DFT results

The (110) surface of ZnCdO2 (space group P4/mmm) (6.8 Å film) was studied in r²SCAN+D4, where its calculated band gap equals 0.3 eV. An atomically thin sheet of r-boron nitride (1L) was studied in HSE06@PBE, where its calculated band gap equals 5.6 eV. Measurements on BN (R3m) find an optical gap of 6.15 eV (film, 1 layer, 4 K, deep-UV reflectance contrast). Within HSE06@PBE, the (11-20) surface of GeSi3 (space group R3m) (7.8 Å film, hydrogen-capped) is found to have a calculated band gap of 1.8 eV. The (11-20) surface of SnGeSSe (space group R3m) (6.0 Å film) was studied in DFT-LDA, where its calculated band gap equals 0.4 eV.